Computed values

At the revPBE level, Cr5Si3 [I4/mcm] shows a formation energy of -0.28 eV per atom. In the lab, it shows a formation enthalpy of -270 kJ/mol.

According to PBE+D3, AlB2-type erbium disilicide has a formation energy of -0.57 eV per atom.

At the r2SCAN0 level, rhodochrosite (manganese carbonate) [R3̄c, No. 167] shows a formation energy of -1.89 eV per atom. When it is measured, the formation enthalpy is -218.2 kcal/mol.

According to r2SCANh, thenardite-type silver sulfate has a formation energy of -1.02 eV per atom. When Ag2SO4 (Fddd) is measured, the formation enthalpy is -170.5 kcal/mol (II, 298 K).

According to LAK, LBO (LiB3O5) [Pna21] has a formation energy of -2.56 eV per atom. Measurements on LiB3O5 (Pna21) find a formation enthalpy of -1113.7 kcal/mol for Li2B6O10 (polycrystal, 298 K, solution calorimetry).

At the MACE-MPA-0 (a learned potential that was trained on PBE), at its own relaxed structure and not DFT's level, L12 LuPt₃ shows a formation energy of -1.10 eV per atom.

At the PET-OMat (a learned potential that was trained on PBE), at its own relaxed structure and not DFT's level, hexagonal tungsten carbide shows a formation energy of -0.13 eV per atom. In experiments on it, the formation enthalpy is -9.1 kcal/mol (hexagonal).

At the BLYP level, Cr₃B₄ [Immm, No. 71] shows a formation energy of -0.33 eV per atom. Experiment gives Cr3B4 (Immm) a formation enthalpy of -281.2 kJ/mol (orthorhombic, 298 K).

At the r2SCAN+rVV10 level, Pr₃Ga₃Ge₂O₁₀S₃ [P6̄2c, No. 190] shows a formation energy of -2.39 eV per atom.

At the rev-vdW-DF2 level, NaB₁₅ [Imma, No. 74] shows a formation energy of -0.06 eV per atom.

At the RPBE level, CdI2-type palladium ditelluride shows a formation energy of -0.28 eV per atom. In experiments on it, the formation enthalpy is -75.75 kJ/mol, or -0.2617 eV/atom (298.15 K, solution calorimetry).

According to r2SCAN-L, defect chalcopyrite mercury thiogallate has a formation energy of -0.64 eV per atom.

According to PBEsol, CsVO3 [Pbcm] has a formation energy of -2.40 eV per atom.

According to PBE+D3, NbPt3 [P21/m] has a formation energy of -0.69 eV per atom.

According to rVV10, rock-salt sodium iodide has a formation energy of -1.30 eV per atom. Experimentally, NaI (Fm-3m) has a formation enthalpy of -288 kJ/mol (298.16 K).

At the BEEF-vdW level, manganese tetraboride [P2₁/c, No. 14] shows a formation energy of -0.27 eV per atom.

According to B3LYP, AuI [P42/ncm] (remark: it relaxed far from the starting structure) has a formation energy of -0.28 eV per atom. Experiment gives it a formation enthalpy of 0 eV/atom (powder, 298.15 K, evaluated thermochemical table).

According to r2SCAN, Tl₂SnS₃ [C2/m, No. 12] has a formation energy of -0.50 eV per atom.

According to PBE+D3, thallium(I) telluride [C2/c, No. 15] has a formation energy of -0.27 eV per atom. When it is measured, the formation enthalpy is -80.3 kJ/mol (298 K).

At the PET-OMat (a learned potential that was trained on PBE), at its own relaxed structure and not DFT's level, tungsten hexachloride [R3̄, No. 148] shows a formation energy of -0.86 eV per atom. In the lab, WCl6 (R-3) shows a formation enthalpy of -602.5 kJ/mol (298 K).

At the PBE level, tetragonal barium carbide [I4/mmm, No. 139] shows a formation energy of 0.07 eV per atom. When it is measured, the formation enthalpy is -74.9 kJ/mol, or -0.259 eV/atom (298.15 K).

According to RPA, inverse Heusler Fe₂CoSi (at the r2SCAN geometry) (remark: from ferromagnetic hcp Co) has a formation energy of -0.29 eV per atom.

According to r2SCAN+D3, hexagonal manganese arsenide has a formation energy of -0.47 eV per atom. In the lab, it shows a formation enthalpy of -56.91 kJ/mol, or -0.2949 eV/atom (powder).

At the revPBE level, tetragonal CsAuBr₃ perovskite shows a formation energy of -0.91 eV per atom.